AcCsTe<sub>2</sub> (space group P6<sub>3</sub>/mmc) | r²SCAN+D4+SOC | cell volume per atom: 46 A^3/atom
zinc-blende BeSe (space group F-43m) | AFQMC | cell volume per atom: 17 A^3/atom
ordered Ga<sub>0.4</sub>Al<sub>0.6</sub>As (space group Cm) | HSE06 | cell volume per atom: 23 A^3/atom
AlAgZr (space group P-6m2), -0.75% uniaxial strain along [0001] | SOGGA | cell volume per atom: 18 A^3/atom
Ti<sub>6</sub>O (space group P-31m) | PBEsol | cell volume per atom: 15 A^3/atom [lab value: volume = 15.43 Å³/atom (diffraction)]
NiAl2 (space group Immm) | r²SCAN+rVV10 | cell volume per atom: 14 A^3/atom
AlRuTa (space group I4mm) | PET-MAD-S 1.6 (machine-learned potential) | cell volume per atom: 15 A^3/atom
KAgAlGaS4 (space group I-4) | SevenNet-0 (machine-learned potential) | cell volume per atom: 25 A^3/atom